crystal, space group, system, experiment, functional, result
C13Si3, P3m1, -, -, PBEsol, electronic density of states near the Fermi level (within about 0.4 eV) 0.078 states/eV per atom
fluorite-type MgF2, Fm-3m, P = 4 GPa, MgF2 (P42/mnm) at ambient pressure: volume = 10.88 Å³/atom (diffraction), PBE, volume 10 Å^3/atom